When CsTlCoO2 (Cccm, No. 66) is calculated with r²SCAN, the net magnetic moment μ is 0.0 Bohr magnetons per atom.

When ScP2S4I (P4/mmm, No. 123) (external pressure of 3 GPa) is calculated with r²SCAN, the cell parameter a is 4.402 Å, the lattice parameter c is 9.609 Å, the density is 3.229 g cm⁻³, the average nearest-neighbour interatomic distance is 2.378 Å, the shortest S–neighbor distance in the first coordination shell is 2.283 Å and the maximum first-shell bond length around sulfur is 2.283 Å.

When indium nitride is calculated with AM05, the volume is 15 Å³/atom. As measured, InN (P63mc) has a volume of 15.39 Å³/atom (diffraction).

When ordered Si0.125Ge0.875 (Amm2, No. 38) is calculated with PET-MAD-S 1.6 (machine-learned potential), the formation energy is 0.0 eV/atom.

We ran PBEsol on YPd3Ge (P4mm, No. 99) ((001) biaxial strain, ε = +1%) and found that its cell parameter a is 4.035 Å, its lattice parameter c is 5.514 Å, its density is 8.893 g cm⁻³, its average nearest-neighbour interatomic distance is 2.507 Å, its shortest Y–neighbor distance in the first coordination shell is 2.963 Å and its maximum first-shell bond length around yttrium is 3.548 Å.

We ran MACE-MPA-0 (machine-learned potential) on BAl3N4 (P-43m, No. 215) and found that its formation energy is -1.2 eV/atom.

We ran LDA on NiCo2SiGe (P-6m2, No. 187) ((0001) biaxial strain, ε∥ = +3%, ε⊥ = 0) and found that its density of states N(E) averaged over approximately EF ± 0.2 eV is 1.060 states/eV per atom.

We ran PBEsol on InGa2As3 (I-4m2, No. 119) ((001) biaxial strain, ε = +1.2%) and found that its volume is 25 Å³/atom.

When YSc2N3 (I4/mmm, No. 139) is calculated with PW91, the volume is 13 Å³/atom.

When PdCo2Si6 (Immm, No. 71) is calculated with PBE, the density of states N(E) averaged over approximately EF ± 0.2 eV is 0.289 states/eV per atom.

We ran PBE on FeCoB2 (P21/m, No. 11) (+1.5% uniaxial strain parallel to [010]) and found that its maximum first-shell bond length around boron is 1.835 Å and its ⟨ε⊥⟩ is -0.552 %.

We ran BLYP on CoNi2B3 (Cmcm, No. 63) and found that its calculated E_gap is 0.0 eV.

When InGa5P6 (Cm) is calculated with r²SCAN+D3(BJ)-ATM (remark: without LO-TO splitting), the maximum zone-center phonon frequency (no LO-TO splitting) is 391 cm⁻¹.

When ordered Sn0.75Ge0.25Se2 (P2/m, No. 10) is calculated with r²SCAN, the conduction-band effective mass is 0.40 m0.

We ran r²SCAN on Ni2FeClBr5 (P3m1, No. 156) and found that its density of states N(E) averaged over approximately EF ± 0.2 eV is 0.353 states/eV per atom, its electron spin polarization in an energy window around EF is -100 % and its maximum atom-resolved spin moment is 3.586 Bohr magnetons.

When Mg3Cu5 (C222, No. 21) (+1% uniaxial strain parallel to [001]) is calculated with PBEsol, the maximum first-shell bond length around magnesium is 2.801 Å and the ⟨ε⊥⟩ is -0.339 %.

We ran PBEsol on LiC (Immm, No. 71) ((001) biaxial strain, ε = +1.5%) and found that its volume is 12 Å³/atom. In experiments on unstrained LiC (Immm), the volume is 11.99 Å³/atom (diffraction).

When germanium dioxide (P41212, No. 92) is calculated with HSE06, the calculated direct gap Eg,dir is 5.464 eV. In the lab, GeO2 (rutile, P42/mnm) shows a band gap of 4.68 eV.

When MoAl5 (P6322, No. 182) (+1% uniaxial strain parallel to [0001]) is calculated with PET-OMat-S (machine-learned potential), the volume is 15 Å³/atom. When unstrained MoAl5 (P6322) is measured, the volume is 15.43 Å³/atom (diffraction).

We ran PBE on wurtzite gallium arsenide (P63mc, No. 186) ((0001) biaxial strain, ε = -3%) and found that its cell parameter a is 3.930 Å, its lattice parameter c is 6.752 Å, its density is 5.320 g cm⁻³, its average nearest-neighbour interatomic distance is 2.437 Å, its shortest Ga–neighbor distance in the first coordination shell is 2.437 Å and its maximum first-shell bond length around gallium is 2.487 Å. As measured, unstrained GaAs (P63mc) has a = 3.989, c = 6.564 Å (powder). As measured, unstrained GaAs (zinc-blende, F-43m) has a density of 5.317 g/cm³ (X-ray density from lattice constant).

When ScIn2GaO6 (R3, No. 146) is calculated with PBEsol (remark: doubtful: it includes the strain energy of another functional's geometry), the formation energy is -2.2 eV/atom.

When WMo2 (P-3m1, No. 164) is calculated with EAM (force field) (remark: without LO-TO splitting), the maximum zone-center phonon frequency (no LO-TO splitting) is 254 cm⁻¹.

We ran SevenNet-l3i5 (machine-learned potential) on Zr2InC MAX phase (P63/mmc, No. 194) and found that its volume is 19 Å³/atom.

When Zr2NbN3 (P-6, No. 174) is calculated with r²SCAN, the density is 7.020 g cm⁻³, the average nearest-neighbour interatomic distance is 2.189 Å, the cell parameter a is 5.370 Å, the lattice parameter c is 3.006 Å and the d_avg (Zr site to first-shell neighbours) is 2.226 Å.

When barium orthotitanate (I4/mmm, No. 139) (constrained to the Ba2HfO4 lattice) is calculated with HSE06, the calculated E_gap is 3.1 eV.

We ran rSCAN on a sheet of Mo2SSe3 (-1.5% biaxial strain in its plane) and found that its conduction-band effective mass is 0.62 m0.

When Pb2HfTiS6 (Amm2, No. 38) is calculated with PET-OMat-S (machine-learned potential), the volume is 25 Å³/atom.

We ran WC on As2SiMoO8 (Pm, No. 6) (remark: doubtful) and found that its mh* (harmonic average over directions) is 2.234 m0.

We ran PBE on MgZn2O3 (P63mc, No. 186) and found that its volume is 12 Å³/atom.

We ran PBE on MgCoO2 (Cm, No. 8) ((100) biaxial strain, ε∥ = +1%, ε⊥ = 0) and found that its average nearest-neighbour interatomic distance is 1.969 Å, its shortest Co–neighbor distance in the first coordination shell is 1.962 Å and its maximum first-shell bond length around cobalt is 2.017 Å.

When Ni9Cd3O16 (C2, No. 5) is calculated with r²SCAN, the maximum atom-resolved spin moment is 1.630 Bohr magnetons.

We ran PBE+D3(BJ) on LuIn2Ga (P4/mmm, No. 123) and found that its density of states N(E) averaged over approximately EF ± 0.2 eV is 0.406 states/eV per atom and its mean magnitude of the group velocity on the Fermi surface is 7.280 10⁵ m/s.